{"compound": "MgHg3SeTe3", "space_group": "R3m", "system": "(11-20) surface, 4.5 Å film", "method": "HSE", "calculated smallest direct gap [eV]": 2.231}
{"compound": "CdHgAsBr", "space_group": "Pmma", "system": "2D sheet, 1 layer", "method": "rVV10", "calculated smallest direct gap [eV]": 1.246}
{"compound": "monoclinic HfO2", "system": "(110) surface, 10.8 Å film", "method": "HSE", "calculated smallest direct gap [eV]": 5.281, "measured": "bulk HfO2 (monoclinic, P21/c): smallest direct gap = 5.61 eV (powder, 300 K, diffuse reflectance)"}
{"compound": "Hf3Pt2Se10", "space_group": "C2/m", "method": "rVV10", "calculated smallest direct gap [eV]": 0.458}
{"compound": "Ga3PAs2", "space_group": "C2", "system": "(100) surface, 5.9 Å film", "method": "GGA-PBEsol", "calculated smallest direct gap [eV]": 0.165}
{"compound": "trigonal Na3InCl6", "system": "(0001) surface, 12.4 Å film", "method": "HSE", "calculated smallest direct gap [eV]": 5.390}
{"compound": "Li3As", "space_group": "P63/mmc", "system": "(0001) surface, 11.7 Å film", "method": "GW (G₀W₀@r2SCAN)", "calculated smallest direct gap [eV]": 2.560}
{"compound": "TiSiC2", "space_group": "P-4m2", "system": "(100) surface, 11.1 Å film", "method": "HSE", "calculated smallest direct gap [eV]": 1.237}